First-principles data

| crystal | space group | case | theory | cell volume per atom [Å³ per atom] | observed |
|---|---|---|---|---|---|
| Ag₂SSnTe₂ | P3m1 | - | DFT (LDA) | 23 | - |
| NaF2H | R-3m | - | PET-MAD-S 1.6 (machine-learned potential) | 12 | volume 11.98 Å³/atom (diffraction) |
| MgPb₂S₄Sn | R-3m | - | DFT (PBEsol) | 23 | - |
| Nb3P2 | P4/mbm | - | DFT (r2SCAN) | 15 | - |
| In₃PtSn₂Sr₃ | P-62m | -1% uniaxial strain along [0001] | DFT (PBEsol) | 27 | - |
| BrNTi | R-3m | - | r2SCAN+D3(BJ) | 16 | BrNTi (Pmmn): volume 18.26 Å³/atom (diffraction) |
| Al₂CoRh | P4/mmm | P4/mmm order with 33% unlike pairs | DFT (PBEsol) | 12 | - |
| Au₂CoNb | P4/mmm | - | DFT (PBEsol) | 15 | - |
| Ir5Pd | P-3m1 | - | DFT (r2SCAN) | 14 | - |
| CuFeZr₃ | Fmmm | - | DFT (r2SCAN) | 18 | - |
| Al₇Pd₂Y₃ | R-3m | -1% uniaxial strain along [0001] | MACE-MPA-0 (machine-learned potential) | 19 | - |
| Au₄Zr | I4/m | -1% biaxial strain in the (001) plane | DFT (r2SCAN) | 18 | - |